DFT results

PBEsol+U predicts that LaSn (#221) has a volume of 30 Å³ per atom. GFN1-xTB (tight binding) gives Ga6NP5 (P3m1) a volume of 21 Å³ per atom. MS-PBEl predicts that Ag<sub>2</sub>TlNbO<sub>4</sub> (#121) has a volume of 18 Å³ per atom. PET-OMat-S (machine-learned potential) predicts that Sc<sub>2</sub>InSe (#166) (uniaxially strained by +1.5% along [11-20]) has a volume of 23 Å³ per atom. r2SCAN meta-GGA gives KLiSn<sub>4</sub>Cl<sub>10</sub> (#97) a volume of 27 Å³ per atom. revTPSS gives zeta′-Au<sub>5</sub>Sn a volume of 18 Å³ per atom. As measured, Au5Sn (R32) has a volume of 17.88 Å³/atom (diffraction). SCAN+rVV10 predicts that Hf4TiBN4 (I4/m) has a volume of 11 Å³ per atom. PET-OMat-S (machine-learned potential) predicts that MgBe<sub>3</sub>Se<sub>4</sub> (#215) (under biaxial strain of +1.5% in the (001) plane) has a volume of 20 Å³ per atom. HSE06 hybrid DFT gives ZrSeTe (#24) (uniaxially strained by -0.5% along [010]) a volume of 39 Å³ per atom. HSE06 hybrid DFT gives Mo3Cd (Pm-3n) a volume of 16 Å³ per atom. r2SCAN meta-GGA predicts that Cu<sub>2</sub>Ag (#12) has a volume of 13 Å³ per atom. r2SCAN meta-GGA gives Ga<sub>2</sub>AlN<sub>2</sub>P (#156) a volume of 14 Å³ per atom. DFT-LDA predicts that dicopper tin trisulfide (Cu<sub>2</sub>SnS<sub>3</sub>) (#164) has a volume of 16 Å³ per atom. In the lab, Cu2SnS3 (Cc) shows a volume of 20.06 Å³/atom (293 K, diffraction). MACE-MPA-0 (machine-learned potential) gives BaAl<sub>2</sub>Ga<sub>2</sub>O<sub>7</sub> (#176) (P = 4.5 GPa) a volume of 12 Å³ per atom. PET-OMat-S (machine-learned potential) predicts that VNi<sub>2</sub>Ge (#139) has a volume of 12 Å³ per atom. vdW-DF2 predicts that potassium niobate (KNbO<sub>3</sub>) (#38) has a volume of 14 Å³ per atom. Experiment gives KNbO3 (Amm2) a volume of 12.94 Å³/atom (diffraction). PET-OMat-S (machine-learned potential) gives LaLuAl<sub>2</sub>O<sub>6</sub> (#164) (P = 5 GPa) a volume of 12 Å³ per atom. HSE06 hybrid DFT predicts that Ti<sub>3</sub>GeO (#221) (remark: doubtful) has a volume of 14 Å³ per atom. AM05 predicts that δ-AuSn (uniaxially strained by -0.75% along [0001]) has a volume of 23 Å³ per atom. In the lab, unstrained AuSn (P63/mmc) shows a volume of 22.35 Å³/atom (diffraction). DFT (PBEsol) predicts that Pt<sub>8</sub>SeS<sub>7</sub> (#1) (uniaxially strained by +0.8% along [010]) has a volume of 17 Å³ per atom. DFT (PBEsol) predicts that TaTiW4 (C2/m) has a volume of 16 Å³ per atom. DFT (PBEsol) predicts that HfTi<sub>2</sub>Cr<sub>2</sub>N<sub>5</sub> (#160) (R3m ordering, 10% unlike pairs) (remark: not the ground state) has a volume of 9 Å³ per atom. SevenNet-l3i5 (machine-learned potential) gives Cs<sub>4</sub>RbLiO<sub>2</sub>Se (#123) a volume of 36 Å³ per atom. HSE06 hybrid DFT gives AgZnGaS<sub>3</sub> (#8) (under biaxial strain of -1% in the (001) plane) a volume of 21 Å³ per atom.